ordered Hf0.5Ti0.5O2, slab cut parallel to the (100) plane, ca. 12 Å thick, in the ordered crystal's own setting, outermost O sites occupied by Se by DFT-PBE -> electron affinity 4.68 eV
A-type Sc2O3, (0001) surface plane, film 16.6 angstroms in thickness by DFT-PBEsol -> electron affinity 3.25 eV
alpha-GeS, ultrathin sheet, thickness 1 layer by DFT (r2SCAN) -> electron affinity 3.25 eV; vs experimental value: GeS (Pnma): electron affinity = 4.11 eV (photoemission ionisation energy minus band gap)
wurtzite-derived ZnSiN2, (010) surface plane, film 15.6 angstroms in thickness by HSE06@PBE -> electron affinity 3.01 eV
NiO8ICl in R3, sheet, 1 layer by DFT (r2SCAN) (remark: doubtful) -> electron affinity 6.55 eV
ordered HfSe1.5S0.5, ultrathin sheet by DFT-PBE -> electron affinity 5.03 eV
Pb4 S2 Se3 Sn1 in R-3m, No. 166, (11-20) surface plane, film 6.5 angstroms in thickness by DFT-PBE -> electron affinity 3.93 eV
anatase TiO2 in I41/amd, No. 141, (110) surface plane, film 6.7 angstroms in thickness by PBE+U -> electron affinity 3.93 eV; vs experimental value: TiO2 (anatase, I41/amd): electron affinity = 4.1 eV (conduction band minimum relative to vacuum)
Cd3 S1 Se2 in I-4m2, No. 119, (100) surface plane, film 6.5 angstroms in thickness by DFT (r2SCAN) -> electron affinity 4.01 eV
moganite (SiO2), (001) surface plane, film 10.3 angstroms in thickness by DFT-PBEsol -> electron affinity 4.79 eV; vs experimental value: SiO2 (amorphous): electron affinity = 0.9 eV (298 K)
ZrSe3 in P21/m, sheet, 1 layer by DFT (LDA) -> electron affinity 4.99 eV
Bi1 S1 Sc1 Te2, ultrathin sheet by LAK (remark: doubtful) -> electron affinity 4.88 eV